- hexagonal Ca1 Ga2 (P63/mmc, no. 194), at 2 GPa: PBE density of states within about 0.2 eV of the Fermi level 0.131 states/eV per atom
- orthorhombic Sb2 Te3 (Pnma, no. 62): PBE+D3(BJ) lowest optical phonon at the zone centre (negative if imaginary) 12.09 cm⁻¹
- monoclinic Cr2 Na1 S4 (P2/m, no. 10): PBE lattice constant a 5.886 Å, lattice constant b 3.460 Å, lattice constant c 6.889 Å, density 3.021 g/cm³, mean distance to the nearest neighbour 2.453 Å, β of the conventional cell 90.49 °
- B1 LaS: CHGNet 0.3.0 (machine-learned potential) volume 25.4 Å³/atom [experimental value: volume = 25.08 Å³/atom (diffraction)]
- rhombohedral Ag2 Cu3 Ni1 Sn2 (R3m, no. 160), at 3 GPa: LDA density of states within about 0.2 eV of the Fermi level 0.336 states/eV per atom
- monoclinic Lu1 O8 Sc1 Ta2 (C2, no. 5), -2% (001) biaxial strain: MACE-MPA-0 (machine-learned potential) energy relative to the unstrained cell 7.268 meV/atom, mean in-plane stress, positive in tension -5.129 GPa
- LaYRu4Sb4 (C2/m): MACE-MPA-0 (machine-learned potential) volume 21.4 Å³/atom
- cubic Al2 Ni1 Ru1 (Fm-3m, no. 225): r2SCAN volume 12.6 Å³/atom